Co4N in Pm-3m, +1.6% biaxial strain in the (001) plane / rVV10 / volume 10.8 Å³ per atom
CuAl in No. 123 / rSCAN / volume 13.1 Å³ per atom; vs measured: CuAl (C2/m): volume = 14.03 Å³/atom (diffraction)